DFT results

| crystal | symmetry | case | theory | result | measured |
|---|---|---|---|---|---|
| Sn3Ge8Si3 | Cm | - | SevenNet-0 (machine-learned potential) | GH 14.47 GPa; Young's modulus (Voigt–Reuss–Hill average) 39.55 GPa | - |
| GeS2 | P42/nmc | - | PBE+D3(BJ) | GH 18.61 GPa; Young's modulus (Voigt–Reuss–Hill average) 46.84 GPa; relative energy vs. the I-42d polymorph 21.05 meV per atom; Poisson's ratio (Voigt–Reuss–Hill average) 0.259 | GeS2 (amorphous): shear modulus = 8.9 GPa, Young's modulus = 20 GPa |
| Hf2ZrTi2N5 | Cm | - | PET-OMat-S (machine-learned potential) | GH 136.0 GPa; Young's modulus (Voigt–Reuss–Hill average) 346.4 GPa; Poisson's ratio (Voigt–Reuss–Hill average) 0.274; longitudinal sound speed in the polycrystalline material 6.878 km s⁻¹; polycrystalline shear wave velocity 3.838 km s⁻¹; Debye temperature (elastic) 571.2 K | - |
| In2SeS | P-6m2 | - | PET-MAD-S 1.6+D3(BJ) (machine-learned potential) | GH 16.02 GPa; Young's modulus (Voigt–Reuss–Hill average) 40.95 GPa; elastic modulus C11 73.90 GPa; elastic modulus C12 27.30 GPa; elastic modulus C13 13.45 GPa; elastic modulus C33 39.28 GPa | - |
| Ta2NbW2C5 | C2/m | - | PET-OMAD-S (machine-learned potential) | GH 132.5 GPa; Young's modulus (Voigt–Reuss–Hill average) 348.6 GPa; Poisson's ratio (Voigt–Reuss–Hill average) 0.315; longitudinal sound speed in the polycrystalline material 5.987 km s⁻¹; polycrystalline shear wave velocity 3.110 km s⁻¹; Debye temperature (elastic) 470.3 K | - |
| YPdGe | F-43m | - | PET-MAD-S 1.6 (machine-learned potential) | GH 30.55 GPa; Young's modulus (Voigt–Reuss–Hill average) 82.53 GPa; elastic modulus C11 139.5 GPa; elastic modulus C12 68.33 GPa; elastic modulus C44 27.59 GPa; Poisson's ratio (Voigt–Reuss–Hill average) 0.351 | - |
| chalcopyrite CdSnAs2 | I-42d | - | PET-OMAD-S (machine-learned potential) | GH 24.58 GPa; Young's modulus (Voigt–Reuss–Hill average) 64.02 GPa; elastic modulus C11 75.81 GPa; elastic modulus C12 43.71 GPa; elastic modulus C13 43.31 GPa; elastic modulus C33 73.42 GPa | Young's modulus = 75.3 GPa |
| A-type Sc2O3 | - | - | DFT (PBEsol) | GH 39.85 GPa; Young's modulus (Voigt–Reuss–Hill average) 111.4 GPa; elastic modulus C11 298.5 GPa; elastic modulus C12 172.9 GPa; elastic modulus C13 129.4 GPa | Sc2O3 (Ia-3): shear modulus = 90.52 GPa (sonic resonance), Young's modulus = 225 GPa (ceramic) |
| YAl3N4 | Pm-3m | - | PET-OMAD-S (machine-learned potential) | GH 159.3 GPa; Young's modulus (Voigt–Reuss–Hill average) 381.5 GPa; elastic modulus C11 377.2 GPa; elastic modulus C12 126.5 GPa; elastic modulus C44 187.0 GPa | - |
| Pt3RhAl4 | R3 | - | MACE-MPA-0 (machine-learned potential) | GH 81.20 GPa; Young's modulus (Voigt–Reuss–Hill average) 212.5 GPa; elastic modulus C11 293.8 GPa; elastic modulus C12 128.5 GPa; elastic modulus C13 132.3 GPa; elastic modulus C33 288.0 GPa | - |
| Ga5Al2PAs6 | R3m | - | GFN1-xTB (tight binding) | GH 28.92 GPa; Young's modulus (Voigt–Reuss–Hill average) 73.66 GPa; elastic modulus C11 99.07 GPa; elastic modulus C12 36.65 GPa; elastic modulus C13 30.63 GPa; elastic modulus C33 94.15 GPa | - |
| Ga3P2Sb | I-4m2 | constrained to the Ga3As2Sb lattice | PET-OMAD-S (machine-learned potential) | GH 33.87 GPa; Young's modulus (Voigt–Reuss–Hill average) 80.92 GPa; elastic modulus C11 93.88 GPa; elastic modulus C12 11.15 GPa; elastic modulus C13 28.01 GPa; elastic modulus C33 75.44 GPa | - |
| KNaSn7 | P3m1 | - | PET-OMat-S (machine-learned potential) | GH 5.61 GPa; Young's modulus (Voigt–Reuss–Hill average) 15.84 GPa; elastic modulus C11 39.94 GPa; elastic modulus C12 27.18 GPa; elastic modulus C13 24.49 GPa; elastic modulus C33 38.48 GPa | - |
| SnGeSiN4 | Pm | - | PET-OMat-S (machine-learned potential) | GH 51.33 GPa; Young's modulus (Voigt–Reuss–Hill average) 137.8 GPa; Poisson's ratio (Voigt–Reuss–Hill average) 0.342; empirically estimated Vickers hardness 7.750 GPa; longitudinal sound speed in the polycrystalline material 6.598 km s⁻¹; polycrystalline shear wave velocity 3.232 km s⁻¹ | - |
| TiMoN2 | P-6m2 | - | PET-MAD-S 1.6 (machine-learned potential) | GH 171.6 GPa; Young's modulus (Voigt–Reuss–Hill average) 414.7 GPa; elastic modulus C11 471.1 GPa; elastic modulus C12 157.7 GPa; elastic modulus C13 91.64 GPa; elastic modulus C33 508.0 GPa | - |
| Sr2BiTaO6 | Amm2 | - | MACE-MPA-0 (machine-learned potential) | GH 10.87 GPa; Young's modulus (Voigt–Reuss–Hill average) 29.96 GPa; Poisson's ratio (Voigt–Reuss–Hill average) 0.378; longitudinal sound speed in the polycrystalline material 3.504 km s⁻¹; polycrystalline shear wave velocity 1.552 km s⁻¹; Debye temperature (elastic) 180.0 K | - |
| Sc3In2N5 | C2/m | - | PET-OMAD-S (machine-learned potential) | GH 115.5 GPa; Young's modulus (Voigt–Reuss–Hill average) 287.1 GPa | - |
| Ba2ZrTiO6 | Fm-3m | - | DFT (PBEsol) | GH 105.4 GPa; Young's modulus (Voigt–Reuss–Hill average) 262.4 GPa; elastic modulus C11 317.1 GPa; elastic modulus C12 98.27 GPa; elastic modulus C44 102.8 GPa | - |
| SrYMg4 | P63mc | - | PET-OMat-S (machine-learned potential) | GH 16.66 GPa; Young's modulus (Voigt–Reuss–Hill average) 42.80 GPa; elastic modulus C11 57.02 GPa; elastic modulus C12 23.22 GPa; elastic modulus C13 20.49 GPa; elastic modulus C33 55.37 GPa | - |
| Rb2LiRhBr6 | P-3m1 | - | PET-MAD-S 1.6 (machine-learned potential) | GH 5.10 GPa; Young's modulus (Voigt–Reuss–Hill average) 13.55 GPa; elastic modulus C11 29.39 GPa; elastic modulus C12 9.17 GPa; elastic modulus C13 3.38 GPa; elastic modulus C33 28.60 GPa | - |
| cubic Ba2BiTaO6 | Fm-3m | - | DFT (PBE) | GH 51.52 GPa; Young's modulus (Voigt–Reuss–Hill average) 136.1 GPa; elastic modulus C11 250.1 GPa; elastic modulus C12 65.25 GPa; elastic modulus C44 34.09 GPa | - |
| AsSbSeTe2 | R3m | - | PET-MAD-S 1.6+D3(BJ) (machine-learned potential) | GH 18.07 GPa; Young's modulus (Voigt–Reuss–Hill average) 45.60 GPa; elastic modulus C11 71.00 GPa; elastic modulus C12 21.46 GPa; elastic modulus C13 19.89 GPa; elastic modulus C33 37.18 GPa | - |
| LaAlGa2O6 | R3 | - | MACE-MPA-0 (machine-learned potential) | GH 64.17 GPa; Young's modulus (Voigt–Reuss–Hill average) 170.6 GPa; elastic modulus C11 294.6 GPa; elastic modulus C12 141.0 GPa; elastic modulus C13 92.68 GPa; elastic modulus C33 263.4 GPa | - |
| Pb2SSe | R-3m | - | MACE-MPA-0 (machine-learned potential) | GH 22.63 GPa; Young's modulus (Voigt–Reuss–Hill average) 58.37 GPa; elastic modulus C11 74.74 GPa; elastic modulus C12 27.25 GPa; elastic modulus C13 36.71 GPa; elastic modulus C33 65.69 GPa | - |
| Ba2HgTeO6 | Fm-3m | - | PET-OMat-S (machine-learned potential) | GH 32.71 GPa; Young's modulus (Voigt–Reuss–Hill average) 88.71 GPa; elastic modulus C11 139.4 GPa; elastic modulus C12 84.36 GPa; elastic modulus C44 36.70 GPa; Poisson's ratio (Voigt–Reuss–Hill average) 0.356 | - |
| YIn3 | Pm-3m | constrained to the YTl3 lattice | MACE-MPA-0 (machine-learned potential) | GH 22.03 GPa; Young's modulus (Voigt–Reuss–Hill average) 53.25 GPa; elastic modulus C11 54.64 GPa; elastic modulus C12 18.32 GPa; elastic modulus C44 25.07 GPa; Poisson's ratio (Voigt–Reuss–Hill average) 0.208 | - |
| CrMoN2 | P3m1 | - | SevenNet-0 (machine-learned potential) | GH 65.68 GPa; Young's modulus (Voigt–Reuss–Hill average) 184.1 GPa; elastic modulus C11 389.3 GPa; elastic modulus C12 236.9 GPa; elastic modulus C13 234.8 GPa; elastic modulus C33 685.3 GPa | - |
| ZnTe | - | - | PW91 | GH 22.96 GPa; Young's modulus (Voigt–Reuss–Hill average) 58.73 GPa; elastic modulus C11 64.48 GPa; elastic modulus C12 34.26 GPa; elastic modulus C44 30.39 GPa | shear modulus = 23.5 GPa, Young's modulus = 61.1 GPa, C11 = 71.3 GPa (300 K), C12 = 40.9 GPa (cubic), C44 = 31.2 GPa (cubic) |
| rutile FeF2 | P42/mnm | constrained to the MnF2 lattice | PET-OMat-S (machine-learned potential) | GH 29.89 GPa; Young's modulus (Voigt–Reuss–Hill average) 77.54 GPa; Poisson's ratio (Voigt–Reuss–Hill average) 0.297; longitudinal sound speed in the polycrystalline material 5.246 km s⁻¹; polycrystalline shear wave velocity 2.818 km s⁻¹; Debye temperature (elastic) 390.6 K | unstrained FeF2 (P42/mnm): Debye temperature = 298 K |
| NaYIr5Cu5 | Cmm2 | - | PET-MAD-S 1.6 (machine-learned potential) | GH 58.52 GPa; Young's modulus (Voigt–Reuss–Hill average) 156.0 GPa | - |
| ZrTi5N6 | C2/m | - | PET-OMat-S (machine-learned potential) | GH 145.9 GPa; Young's modulus (Voigt–Reuss–Hill average) 368.6 GPa; Poisson's ratio (Voigt–Reuss–Hill average) 0.263; longitudinal sound speed in the polycrystalline material 8.922 km s⁻¹; polycrystalline shear wave velocity 5.059 km s⁻¹; Debye temperature (elastic) 775.7 K | - |
| NaLiBi2O6 | Cmmm | - | MACE-MPA-0 (machine-learned potential) | GH 45.04 GPa; Young's modulus (Voigt–Reuss–Hill average) 117.5 GPa; Poisson's ratio (Voigt–Reuss–Hill average) 0.304; longitudinal sound speed in the polycrystalline material 4.927 km s⁻¹; polycrystalline shear wave velocity 2.615 km s⁻¹; Debye temperature (elastic) 363.5 K | - |